Simulation summary

| Formula | Symmetry | Case | Functional | Remark | Result | experiment |
|---|---|---|---|---|---|---|
| BaCu2SnS4 | I222 | at 2 GPa | HSE06 hybrid DFT | - | lattice constant a 6.341 Å; lattice constant b 7.247 Å; lattice constant c 8.021 Å; density 4.607 g/cm³; mean distance to the nearest neighbour 2.348 Å; shortest distance from Ba to its first shell of neighbours 3.217 Å | BaCu2SnS4 (trigonal, P31) at ambient pressure: density 4.574 g/cm³ (single crystal, calculated from X-ray cell) |
| TiNb2Pt4Al | R-3m, no. 166 | - | PET-OMat-S (machine-learned potential) | - | formation energy -0.64 eV/atom | - |
| Nb2Co2SiGe | P-4m2, no. 115 | +2.4% uniaxial strain parallel to [001] | SCAN | - | calculated band gap 1.20 eV | - |
| Ba2TiSnS6 | P4mm, no. 99 | ε_biax = -1.6% in the (001) plane | MGGAC | - | calculated band gap 0.20 eV | - |
| KYS2 | R-3m | - | HSE06 hybrid DFT | - | volume 25.9 Å³/atom | volume 25.54 Å³/atom (293 K, diffraction) |
| NaMnO2 | P-1 | - | PBE0 | - | net magnetic moment 0.00 μB/atom | - |
| Sr2TiRuO6 | Fm-3m, no. 225 | - | DFT (PBEsol) | without LO-TO splitting | highest zone-center phonon frequency 813 cm-1 | - |
| C10H8BrN3O2 | P2_1/m, no. 11 | ε_biax = +2% in the (001) plane | EV93 | doubtful: the k-points may have missed a band edge, or a crossing of bands | hole mass (harmonic mean over directions) 6.615 m_e | - |
| Sr2AuSbO6 | C2/m, no. 12 | - | r2SCAN meta-GGA | doubtful: two programs disagree under PBEsol | hole mass (harmonic mean over directions) 3.069 m_e | - |
| Mg3ZnSeS2Te | Pmm2, no. 25 | ordered, space group Pmm2, 29% unlike pairs | r2SCAN meta-GGA | - | volume 25.0 Å³/atom | - |
| CsInS2 | R-3m, no. 166 | - | AK13 | - | mean electron effective mass 0.60 m_e | - |
| LiTlO | C2/m, no. 12 | - | HSE06+D3 | - | shortest distance from Tl to another atom 2.469 Å | - |